RbAg3Se2 (C2/m): theory against experiment

Volume. Calculations give 25.89 Å³/atom with GGA-PBE, 25.14 Å³/atom with r2SCAN meta-GGA, 23.89 Å³/atom with GGA-PBEsol, 25.94 Å³/atom with PET-OMat-S (machine-learned potential), 25.74 Å³/atom with HSE06 hybrid DFT, 26.13 Å³/atom with MACE-MPA-0 (machine-learned potential) and 24.37 Å³/atom with r²SCAN+rVV10. In the lab it is 24.75 Å³/atom (diffraction).